Calculated properties

Formula  Symmetry  Case  Functional  Remark  Largest on-site spin moment [μ_B]  measured
Bi$_2$FeAlO$_6$  R3  -  PBE  -  3.957  -
iron trichloride (FeCl$_3$)  -  two-dimensional crystal  HSE03  not the ground state  4.091  -
SnSe2  -  Br substituting for Se in a sheet, 7.14% Br  HSEsol  -  0.074  -
lanthanum yttriate (LaYO$_3$)  P3m1  point defect Li$_\text{i}$ (q = 0), 30-atom cell  PBEsol  -  0.128  -
CoCrS2Br2  Pmm2  -  rev-vdW-DF2  -  2.765  -
barium zirconium oxide (BaZrO$_3$)  I4/mcm  point defect v$_\text{Ba}$ (q = 0), 30-atom cell  PBEsol  -  0.132  -
FeNbO4  Cmmm  -  PBEsol  -  3.865  -
hexagonal zinc monosulfide  -  point defect H$_\text{i}$ (q = 0), under -0.5% of biaxial strain in the (0001) plane, 36-atom cell  RPBE  -  0.328  -
WMoO$_6$  P4cc  vanadium atom occupying a tungsten lattice site, 1 in 4  LAK  -  0.174  -
EuZn$_2$As$_2$  P$\bar{3}$m1  -  PBEsol  -  6.730  ordered moment 7.33 μB (single crystal, for Eu, 4 K, single-crystal neutron diffraction)
TiVS$_4$  P2/m  -  LDA  doubtful  0.000  -
GeSi$_2$N$_4$  Pm  point defect v$_\text{Si}$ (q = 0) (site 4 of 4), 28-atom cell  PBEsol  doubtful  0.650  -
NiBrI  R3m  -  rev-vdW-DF2  -  1.232  -
zinc-blende CdTe  F-43m  V substituting for Cd, 1 in 16  HSE06  -  2.128  -
NiCu  P$\bar{6}$m2  point defect Co$_\text{Cu}$, 5.56% Co  PBEsol  doubtful  1.696  -
chromic bromide (CrBr$_3$)  R$\bar{3}$  -  LDA  -  2.993  ordered moment 2.83 μB (rhombohedral BiI3 type, for Cr, polarized neutron diffraction)
CrPSe$_4$  C2/m  two-dimensional crystal, 2 layers  rev-vdW-DF2  -  2.800  -
β-manganese(II) pyrovanadate  C2/m  -  LDA  not the ground state  4.501  Mn2V2O7 (alpha, triclinic, P-1): ordered moment 5.19 μB (single crystal, for Mn, 4 K, single-crystal neutron diffraction refinement)
NiSnO$_2$Cl$_2$  Pmm2  -  vdW-DF-cx  -  1.523  -
YMnSi(100) slab  P4/nmm  3.9 Å film  PBEsol  -  1.952  -
HfTi$_2$VO$_8$  Cm  -  B3LYP  -  0.986  -
P2-type sodium cobalt oxide  -  point defect Zn$_\text{Co}$, 1 in 8  AM05  -  0.244  -
perovskite potassium trifluoronickelate  Pm$\bar{3}$m  -  LDA  -  1.477  ordered moment 2.2 μB (cubic, for Ni, 4.2 K)
MnNbBr$_6$  P$\bar{3}$1m  -  LDA  -  4.021  -